First-principles data

Q: What does PBEsol give for Ge5STe4(010) (Cm) (8.1 Å thin film)?
A: The theoretical band gap is 0.60 eV.

Task: estimate the SevenNet-0 (machine-learned potential) result for Nb5CN4 (I4/m).
Answer: lowest optical-branch frequency at the BZ center (negative for an imaginary mode) -73.57 1/cm

Experiment gives bulk In2Ge2O7 (C2/m) a band gap of 4.43 eV.
Task: estimate the HSE06@PBE result for the (110) surface of thortveitite-type In2Ge2O7 (C2/m) (15.7 Å film).
Answer: theoretical band gap 3.44 eV

Task: estimate the PBEsol result for Mg4OF6 (P42/nmc).
Answer: average electron effective mass 0.47 mₑ

Task: estimate the r²SCAN result for Ba2PCl(11-20) (R-3m) (11.4 Å thin film).
Answer: ionization potential 3.01 eV

Task: estimate the rev-vdW-DF2 result for a sheet of SnHfO3 (R-3) (2 layers).
Answer: energy of cleavage 0.19 J/m2

Task: estimate the MACE-MPA-0+D3(BJ) (machine-learned potential) result for a neutral V_Te center in GaInSeTe (R3m) (biaxially strained by +1% in the (0001) plane (ordered-cell indices), supercell of 28 atoms, chemical potentials of the pure elements).
Answer: E_form 1.35 eV

Q: What does PBE give for ZrBrCl(100) (P4/nmm) (9.3 Å thin film)?
A: The surface energy σ is -0.29 J/m2.

Q: What does HSE06 give for an atomically thin sheet of SnZrHf2Se8 (remark: doubtful: it includes the strain energy of another functional's geometry)?
A: The ΔE_mix vs. isostructural 2D Hf3ZrSe8 and 2D ZrSn3Se8 is 25.85 meV/atom.

Q: What does r²SCAN give for an atomically thin sheet of SiH (P-3m1) (layer number N = 1)?
A: The ionization potential is 5.27 eV.

Q: What does LDA give for Ga6TeS2Se3 (P321)?
A: The harmonic mean of the directional hole effective masses is 0.217 mₑ.

Q: What does PBE+D3(BJ) give for an atomically thin sheet of Cu2STe (P4mm) (3 layers thick)?
A: The mean NN distance is 2.373 Å, the vertical distance between the top and bottom atoms is 14.20 Å and the mean interlayer d-spacing is 5.467 Å.

Task: estimate the PBE result for a N_C center (next to 3 Si and 1 Ta) in TaSiC2 (P63mc) (1/16 substitution).
Answer: density of electronic states g(E) within roughly 0.4 eV on either side of the Fermi level 0.405 states/eV per atom

Task: estimate the SevenNet-0 (machine-learned potential) result for a neutral V_O center (4-fold site) in Pb3MgO4 (P4mm) (pure-element reservoirs, 32-atom supercell) (remark: doubtful: it includes the strain energy of another functional's geometry).
Answer: E_form 2.77 eV

Q: What does r²SCAN give for VTiW2O8 (Immm) (remark: not the ground state)?
A: The density of electronic states g(E) within roughly 0.4 eV on either side of the Fermi level is 0.271 states/eV per atom, the spin polarisation of the electronic states near the Fermi level is 47.70 % and the largest on-site spin moment is 1.505 μ_B.

Task: estimate the PBE0 result for an O_N center (next to 3 Si) in Ge3Si3N8 (P-6) (1/16 substitution) (remark: doubtful: the moment doesn't fit the electron count, so bands are partly filled on this k-mesh).
Answer: theoretical largest energy gap near the Fermi level 3.628 eV, theoretical E_LUMO − E_HOMO 0.000 eV, total spin magnetic moment of the cell 0.744 μ_B and largest on-site spin moment 0.038 μ_B

Q: What does r²SCAN give for AgTi(100) (P4/nmm) (8.5 Å thin film)?
A: The density of electronic states g(E) within roughly 0.2 eV on either side of the Fermi level is 0.773 states/eV per atom.

Q: What does PBE+D3(BJ) give for a sheet of GeAsSe?
A: The EA is 3.57 eV.

Q: What does Stillinger-Weber (force field) give for Cd8SSeTe6 (Pmm2)?
A: The V/N is 31.9 Å3/atom.

Task: estimate the SCAN result for GaScO3 (R-3) (remark: doubtful: it includes the strain energy of another functional's geometry).
Answer: ΔH_f -2.90 eV/atom

Q: What does PBE give for a Sn_Si center (next to 2 Pd, 4 Pt and 2 Si) in PdPtSi2 (Pmc21) ((010) biaxial strain ε_∥ = +2.4% (ordered-cell indexing), 6.25% Sn)?
A: The lattice parameter a is 3.642 Å, the unit-cell parameter b is 6.018 Å, the lattice parameter c is 5.759 Å, the mean distance between the dopant and its 8 nearest neighbours is 2.785 Å and the lattice volume change on a per-atom basis is 1.244 %.

Task: estimate the PET-OMat-S+D3(BJ) (machine-learned potential) result for a neutral V_W center in MoWSe3Te (P3m1) (pure-element reservoirs, 24-atom supercell).
Answer: E_form 4.32 eV

Task: estimate the PBE+D3(BJ) result for an atomically thin sheet of W3S4Se2 (Cm) (2 layers thick) (remark: doubtful).
Answer: EA 3.39 eV

Task: estimate the PET-OMat-S (machine-learned potential) result for Fe2GeSi (P-6m2).
Answer: G_VRH 87.49 GPa, E_Hill 222.3 GPa, elastic tensor component C11 297.6 GPa, elastic tensor component C12 142.5 GPa, elastic tensor component C13 74.28 GPa and elastic tensor component C33 283.1 GPa

Q: What does PBE give for Ga2BaAs2(010) (P21/c) (5.1 Å thin film)?
A: The mean NN distance is 2.596 Å, the geometric slab thickness excluding atomic radii is 3.201 Å and the smallest interatomic separation is 2.395 Å.

Q: What does PBE give for TiHfSi4(110) (F222) (8.5 Å thin film)?
A: The work function φ is 4.09 eV.

Q: What does PBEsol give for Ta substituting for Hf in HfO2 (P42/nmc) (under -2% of biaxial strain in the (001) plane, 1 in 8)?
A: The total spin magnetic moment of the cell is 1 μ_B.

Task: estimate the PBE+D3(BJ) result for a neutral V_Se center in BiSbSeTe2 (P-1) (pure-element reservoirs, 30-atom supercell).
Answer: E_form 2.04 eV

Task: estimate the r²SCAN result for a neutral S vacancy (site 1 of 4) in ZnCd3S4 (Cm) (32-atom cell).
Answer: average outward breathing displacement of the defect's nearest neighbours -0.051 Å and maximum change in position of a host atom 0.698 Å

When undoped MoWS4 (alloy, P63/mmc) is measured, the band gap is 1.4 eV (photoluminescence at ambient conditions).
Task: estimate the PBE result for a Cl_S center (next to 3 W) in MoWS4 (P-6m2) (1/16 substitution).
Answer: theoretical largest energy gap near the Fermi level 0.587 eV and theoretical E_LUMO − E_HOMO 0.000 eV

Task: estimate the PBE result for a Zn_Na center in rocksalt NaF (1/16 substitution).
Answer: total spin magnetic moment of the cell 1 μ_B and largest on-site spin moment 0.449 μ_B

Q: What does r²SCAN give for a (11-20) slab of Al3NiPt (thickness of about 8 Å, with substitution of the outermost Al by Ru)?
A: The density of electronic states g(E) within roughly 0.2 eV on either side of the Fermi level is 0.560 states/eV per atom, the spin polarisation of the electronic states near the Fermi level is 2.41 % and the largest on-site spin moment is 0.621 μ_B.